Calculated properties

PET-OMat-S (machine-learned potential) gives Ge2HfSi in Pm, no. 6 (remark: doubtful; without LO-TO splitting) a top zone-centre optical mode of 345 cm-1.
Stillinger-Weber (force field) predicts that CdHg2Se3 in C222, no. 21 (remark: without LO-TO splitting) has a top zone-centre optical mode of 238 cm-1.
r²SCAN+D3(BJ) gives AsI3 in R-3, no. 148 (at 2 GPa) (remark: without LO-TO splitting) a top zone-centre optical mode of 208 cm-1. As measured, AsI3 (R-3) at ambient pressure has a highest zone-centre phonon of 216 cm⁻¹ (solid-state vibrational spectra).
SevenNet-0 (machine-learned potential) predicts that LaCrO3 in P63/mmc (remark: without LO-TO splitting) has a top zone-centre optical mode of 653 cm-1.